Calculations on LaZnSi (No. 119) (lattice parameters set to LaAuSi values) with DFT-PBEsol yield an electronic DOS in a window of about ±0.2 eV centered on the Fermi energy of 0.628 states/eV per atom, a ħω_p (directional average) of 2.527 eV, an ωp (basal plane) of 2.505 eV, an intraband plasma frequency ωp (E ∥ c) of 2.570 eV, a direction-averaged ρλ of 23.21 10⁻¹⁶ Ω m² and a basal-plane ρλ of 25.96 10⁻¹⁶ Ω m².

With DFT-PBEsol, we obtain for K2SeO3 (No. 164) an electron effective mass of 1.33 m_0.

With PET-MAD-S 1.6 (machine-learned potential), we obtain for VNbSiGe (No. 25) a ΔEf of -0.22 eV atom⁻¹.

Calculations on K3ScBr6 (No. 12) with rev-vdW-DF2 (remark: doubtful) yield an electron effective mass of 2.93 m_0.

Calculations on CsLiAg2Te2 (P-3m1) with DFT (r2SCAN) yield a hole conductivity effective mass (directional harmonic mean) of 0.267 m_0.

Calculations on NaInGeO4 (No. 82) with PBEsol+U yield a theoretical lowest direct bandgap of 2.689 eV.

Calculations on CoPt2Ni (No. 12) with hybrid DFT (HSE06) yield an electronic DOS in a window of about ±0.4 eV centered on the Fermi energy of 0.318 states/eV per atom, a spin polarization near EF of -16.42 % and a highest spin moment of any atom of 2.185 μ_B.

With DFT-PBEsol, we obtain for InGa3Al4Sb8 (No. 160) a second-order elastic constant C44 of 24.90 GPa, a νH of 0.267, a Vickers hardness HV from an empirical formula of 4.280 GPa, a polycrystalline longitudinal elastic wave velocity vl of 4.249 km/s, a polycrystalline transverse sound velocity of 2.397 km/s and a Debye characteristic temperature from elastic data of 256.7 K.

Calculations on AgRhS2 (No. 156) with DFT (LDA) (remark: doubtful: it includes the strain energy of another functional's geometry) yield an energy relative to the R-3m phase of 72.97 meV per atom.

Calculations on KNi2Se2 (No. 139) (under 12 GPa) with DFT (r2SCAN) yield an intrinsic resistivity at 300 K of 99.0 μΩ·cm. Experiment gives KNi2Se2 (I4/mmm) at ambient pressure a resistivity of 350 μΩ cm (polycrystal, 295 K).

Calculations on Sn2CP4 (Aea2) with DFT-PBEsol yield a bulk modulus K of 22 GPa.

Calculations on InGaY4N6 (Cm) with DFT-PBEsol yield a ΔEf of -1.12 eV atom⁻¹.

Calculations on Mo3Pt2Cu3 (P-4m2) with DFT-PBEsol yield an electronic DOS in a window of about ±0.2 eV centered on the Fermi energy of 0.629 states/eV per atom, a Hill shear modulus of 85.79 GPa, a VRH Young's modulus of 230.3 GPa, a second-order elastic constant C11 of 306.3 GPa, a second-order elastic constant C12 of 200.3 GPa and a second-order elastic constant C13 of 212.7 GPa.

Calculations on Zn3S2Se (No. 157) with DFT (r2SCAN) (remark: doubtful) yield a c-axis component of the lattice thermal conductivity tensor at room temperature of 17.27 W/m-K.

Calculations on InAl3AsPSb2 (No. 8) with DFT (r2SCAN) yield a hole conductivity effective mass (directional harmonic mean) of 0.242 m_0, a maximum zone-centre vibrational frequency of the computational cell of 376.6 1/cm and a mixing energy relative to InAl3As2Sb2 and InAl3P2Sb2 in the Cm structure of 6.042 meV per atom.

Calculations on Ag2InGaTe4 (No. 82) (under 2 GPa) with GW (G0W0 from HSE06) yield a theoretical E_gap of 1.48 eV. In the lab, AgGa0.5In0.5Te2 (alloy, I-42d) shows a band gap of 1.16 eV (film, 295 K, optical absorption edge).

With hybrid DFT (HSE06), we obtain for Tl2MnCl5Br (I4mm) a theoretical E_gap of 1.55 eV.

With hybrid DFT (HSE06), we obtain for YScCuIn (F-43m) an electronic DOS in a window of about ±0.2 eV centered on the Fermi energy of 0.505 states/eV per atom and an average electron speed at the Fermi level of 3.748 10⁵ m/s.

With BEEF-vdW, we obtain for WReS3Te (No. 156) (+1.12% [0001]/[1-100] shear strain) an electronic DOS in a window of about ±0.2 eV centered on the Fermi energy of 0.385 states/eV per atom, a strain energy per atom of 0.043 meV per atom and a shearing stress of 0.054 GPa.

With HSE12s+SOC, we obtain for LaNi2Mg (No. 166) (lattice parameters set to LaNi2In values) an electronic DOS in a window of about ±0.2 eV centered on the Fermi energy of 0.477 states/eV per atom and an average electron speed at the Fermi level of 4.849 10⁵ m/s.

Calculations on TiCu2 (No. 191) with DFT (r2SCAN) yield a cell volume per atom of 13.0 Å3/atom.

With DFT (r2SCAN), we obtain for Al2TeSSe (No. 9) a ρ_calc of 3.371 g/cm^3, a lattice parameter a of 10.45 Å, a c-axis length of 7.263 Å, a lattice angle β of the conventional cell of 129.0 deg and a mean Al-site bond distance (CN = 4) of 2.448 Å.

With DFT-PBEsol, we obtain for LiZn2AlSe4 (No. 121) a static relative permittivity of 8.9.

Calculations on Sn5Ge4Si3 (No. 156) with OFR2 (remark: doubtful: it includes the strain energy of another functional's geometry) yield a ΔEf of 0.13 eV atom⁻¹.

With DFT (LDA), we obtain for GeSb2Se4 (No. 166) (under uniaxial strain of -2.25% in the [0001] direction, other dimensions fixed) a lowest zone-center optical phonon frequency (negative if imaginary) of 48.00 1/cm.

Calculations on HfTi2S6 (P-31m) with DFT (r2SCAN) (remark: doubtful: it includes the strain energy of another functional's geometry) yield a ΔEf of -1.61 eV atom⁻¹.

With HSE06+D3(BJ), we obtain for Pb2Ca2IBr7 (Cm) a theoretical E_gap of 3.74 eV.

With DD-PBE0, we obtain for BaSrMgMoO6 (No. 216) a theoretical lowest direct bandgap of 4.033 eV.

Calculations on LiScAlBiO6 (No. 146) (+3% strain applied along the [1-100] axis) with hybrid DFT (HSE06) yield a theoretical lowest direct bandgap of 2.700 eV.

Calculations on BaLa2ZrO6 (No. 146) with DFT (r2SCAN) yield a ΔEf of -3.52 eV atom⁻¹.

Calculations on Sr3V2O8 (No. 166) with MS-B86bl yield a ΔEf of -2.77 eV atom⁻¹.

With PET-OMAD-S (machine-learned potential), we obtain for Ta2AlC MAX phase (No. 194) (-2.4% (10-10) biaxial strain) a strain energy per atom of 20.43 meV per atom and a mean in-plane stress σ∥ (positive = tensile) of -9.849 GPa.